Simulation summary

crystal & space group & case & functional & remark & atomic volume [Å³ per atom] & observed \\
\hline
AlMoCo$_6$ & P$\bar{6}$m2 & - & GGA-PBE & - & 11.5 & - \\
Na$_2$MgSn & P6$_3$/mmc & -1.5% biaxial strain in the (0001) plane & PET-OMat-S (machine-learned potential) & - & 27.4 & unstrained Na2MgSn (P63/mmc): volume 27.85 Å³/atom (293 K, diffraction) \\
TiMoN & Imma & +1% uniaxial strain along [010] & PET-OMAD-S (machine-learned potential) & - & 11.8 & - \\
ScGe$_2$SbTe$_5$ & P3m1 & +2% biaxial strain in the (0001) plane & rev-vdW-DF2 & - & 29.8 & - \\
monoclinic hafnia & - & - & GGA-PBE & - & 11.7 & volume 11.53 Å³/atom (diffraction) \\
RbTe2Se6 & R-3m & - & r²SCAN & - & 35.2 & - \\
Hf6CO & P312 & - & GGA-PBEsol & - & 17.2 & - \\
HfNbCN & P3m1 & - & GGA-PBEsol & - & 11.3 & - \\
Cu$_2$HgCl$_4$ & I$\bar{4}$2m & - & PET-OMAD-S (machine-learned potential) & - & 23.3 & - \\
Nb$_6$CN$_2$ & P$\bar{3}$m1 & -3% biaxial strain in the (0001) plane & r²SCAN & - & 13.4 & - \\
β-lithium gallate & - & -1.5% uniaxial strain along [010] & MACE-MPA-0+D3(BJ) (machine-learned potential) & - & 10.8 & unstrained LiGaO2 (Pna21): volume 10.75 Å³/atom (diffraction) \\
Ni3Pd & R-3m & - & GGA-PBEsol & - & 11.6 & - \\
ordered Si$_{2.5}$Ge$_{0.5}$N$_4$ & Cc & -0.8% uniaxial strain along [100] & GFN1-xTB (tight binding) & - & 11.6 & - \\
PbSnHf2O6 & P4/mmm & at 6 GPa & GGA-PBE & - & 13.6 & - \\
CuPt-ordered GaP$_{0.5}$As$_{0.5}$ & R3m & - & PET-OMat-S (machine-learned potential) & - & 22.3 & - \\
In$_5$P$_2$As$_2$Sb & Imm2 & +1.5% biaxial strain in the (001) plane & GFN1-xTB (tight binding) & - & 28.7 & - \\
La$_2$GaAlO$_6$ & P4/mmm & - & PET-MAD-S 1.6 (machine-learned potential) & - & 11.2 & - \\
1T-titanium diselenide & - & at 3 GPa & GFN1-xTB (tight binding) & doubtful: it relaxed to a cell whose proportions differ from the given one's by over 8% & 18.5 & TiSe2 (P-3m1) at ambient pressure: volume 21.80 Å³/atom (diffraction) \\
Ca$_2$SnO$_4$ (calcium orthostannate) & Pbam & - & rigid-ion Morse (force field) & - & 13.2 & volume 13.02 Å³/atom (diffraction) \\
ordered Si$_{0.5}$Sn$_{0.5}$ & Cm & - & GGA-PBE & - & 27.7 & - \\
FeAl (iron monoaluminide) & Pm$\bar{3}$m & -2% biaxial strain in the (001) plane & GGA-PBE & - & 11.8 & unstrained FeAl (Pm-3m): volume 12.32 Å³/atom (diffraction) \\
Sc2Ge2Te5 & P-3m1 & -0.75% biaxial strain in the (0001) plane & rev-vdW-DF2 & - & 28.3 & - \\
In$_6$Se$_7$ & P2$_1$/m & - & PET-OMAD-S (machine-learned potential) & - & 25.3 & In6Se7 (P21): volume 25.55 Å³/atom (diffraction) \\
In$_2$O (indium suboxide) & Pn$\bar{3}$m & - & r²SCAN & - & 21.1 & - \\
α-beryllium chloride & - & - & PBE+D3(BJ) & - & 21.9 & volume 22.58 Å³/atom (diffraction) \\
HfZrNbN$_3$ & I4mm & +0.8% biaxial strain in the (001) plane & PET-MAD-S 1.6 (machine-learned potential) & - & 11.7 & - \\
In$_8$P$_3$As$_2$Sb$_3$ & Pm & -1.5% biaxial strain in the (100) plane & GGA-PBEsol & - & 28.8 & - \\
Fe$_9$Pt$_2$Pd & P4/mmm & +3% biaxial strain in the (100) plane & GGA-PBE & - & 13.1 & - \\
ordered Si$_{0.5}$Ge$_{0.5}$ & Pmma & - & DFT-LDA & - & 20.6 & - \\
Ga3Al5N8 & Cm & -0.5% biaxial strain in the (001) plane & GGA-PBEsol & - & 10.7 & - \\
ordered Hf$_{0.5}$Zr$_{0.5}$Cl$_4$ & P2 & -1% biaxial strain in the (100) plane & DFT-LDA & - & 23.9 & - \\
Th$_3$B$_2$C$_3$ & P2/m & +1% uniaxial strain along [001] & r²SCAN & - & 16.3 & - \\